First-principles data

compound & space group & case & method & mean atomic volume [Å3/atom] & experiment \\
\hline
IrSnSe$_4$ & P$\bar{1}$ & - & rVV10 & 24.4 & - \\
ordered In$_{0.75}$Ga$_{0.25}$P$_{0.5}$As$_{0.5}$ & P3m1 & - & PET-MAD-S 1.6 (machine-learned potential) & 25.7 & - \\
M-type LuTaO$_4$ & C2/c & under biaxial strain of -1.6% in the (001) plane & PET-MAD-S 1.6 (machine-learned potential) & 11.6 & unstrained LuTaO4 (P2/c): volume 11.92 Å³/atom (diffraction) \\
Ag3PS4 & I-42m & - & HISS & 21.9 & Ag3PS4 (Pmn21): volume 21.32 Å³/atom (diffraction) \\
L11-ordered AuCu & - & - & SCAN+rVV10 & 14.4 & AuCu (P4/mmm): volume 14.39 Å³/atom (diffraction) \\
monoclinic HfO2 & P21/c & -3.6% uniaxial strain along [100] & r2SCAN meta-GGA & 11.2 & unstrained HfO2 (P21/c): volume 11.53 Å³/atom (diffraction) \\
ZrScAu2 & P4mm & - & MACE-MPA-0 (machine-learned potential) & 20.0 & - \\
CdSb$_2$S$_4$ & C2/m & - & rVV10 & 25.1 & - \\